Calculated properties

At the rev-vdW-DF2 level, sodium magnesium fluoride (NaMgF3) (Pnma) shows an atomic volume of 11.4 A^3/atom. As measured, it has a volume of 11.28 Å³/atom (diffraction).
At the r2SCANh level, francisite (BiCu3O2(SeO3)2Cl) shows a formation energy from the elements of -0.96 eV/atom.